Computed values

GGA-PBE run on RuNiSi2 (P21) finished: atomic volume = 12.3 Å³ per atom
PET-OMat-S (machine-learned potential) run on Li3NbS4 (P-43m, no. 215) finished: atomic volume = 28.2 Å³ per atom
MACE-MPA-0 (machine-learned potential) run on Cd3In2Pt3 (Pmm2, no. 25) finished: atomic volume = 18.9 Å³ per atom
PET-MAD-S 1.6+D3(BJ) (machine-learned potential) run on Al2NP (P-6m2, no. 187), 6 GPa finished: atomic volume = 15.0 Å³ per atom
GGA-PBE run on Co8MoNbTa2 (P3m1, no. 156), (0001) biaxial strain, ε = +0.8% finished: atomic volume = 12.7 Å³ per atom
LDA run on rock-salt NbC (Fm-3m) finished: atomic volume = 10.8 Å³ per atom; vs measured: volume 11.16 Å³/atom (diffraction)
LAK run on Bi2Ru (Pnnm, no. 58) finished: atomic volume = 25.8 Å³ per atom
MACE-MPA-0 (machine-learned potential) run on Al4PAs2Sb (R3m), -0.5% uniaxial strain along [0001] finished: atomic volume = 23.9 Å³ per atom